Computed values

formula & space group & case & method & remark & result & experiment \\
\hline
HfZrC2 & P4/mmm & (110) surface, 7.0 Å film & DFT-PBE & doubtful: it includes the strain energy of another functional's geometry & surface energy 1.70 J/m² & - \\
Rb2PdC2 & P-3m1 & - & PET-OMat-S+D3(BJ) (machine-learned potential) & - & volume 26.2 Å³ per atom & volume = 26.30 Å³/atom (diffraction) \\
Ge$_{2}$Sb$_{2}$S$_{5}$ & P-3m1 & nanosheet, 2-layer & rev-vdW-DF2 & - & ionization potential 5.57 eV & - \\
GdGa$_{3}$O$_{6}$ & R3 & - & MACE-MPA-0+D3(BJ) (machine-learned potential) & - & volume 10.9 Å³ per atom & - \\
hcp Ag & - & (0001) slab, 12.1 Å thin film & SCC-DFTB (tight binding) & - & surface energy 1.09 J/m² & Ag (Fm-3m): mean surface energy = 1.14 J/m² \\
GeSi$_{2}$ & Cm & neutral Si vacancy (site 2 of 8), 36-atom supercell, Ge-rich conditions & MACE-MPA-0 (machine-learned potential) & - & formation energy 2.58 eV & - \\
CoNiAl$_{2}$ & P4/mmm & (110) slab, 6.1 Å thin film & DFT-PBE & - & mean distance to the nearest neighbour 2.451 Å; distance between the film's outermost nuclei 4.263 Å; shortest distance between two atoms 2.405 Å & - \\
MgCd$_{2}$Zn$_{3}$O$_{6}$ & - & film with its surfaces parallel to the (10-10) planes, ~10 Å thick ({11-20} of the parent hexagonal lattice) & DFT-r2SCAN & - & ionization potential 5.96 eV & - \\
GeSSe & P3m1 & nanosheet, 2-layer & DFT (LDA) & doubtful & work function 5.81 eV & - \\
rock-salt PbTe & - & (001) slab, 16.1 Å thin film & DFT-PBE & - & ionization potential 4.73 eV & PbTe (Fm-3m): ionisation energy = 5 eV (photoemission threshold) \\
NaLiTaNbO$_{6}$ & R3 & - & DFT-PBE & - & hole mass (harmonic mean over directions) 2.961 m_e; energy of mixing from NaLiNb2O6 and NaLiTa2O6 in the R3 structure 2.526 meV/atom & - \\
Ga$_{2}$AlAs$_{2}$Sb & Cm & - & SevenNet-0 (machine-learned potential) & - & volume 25.6 Å³ per atom & - \\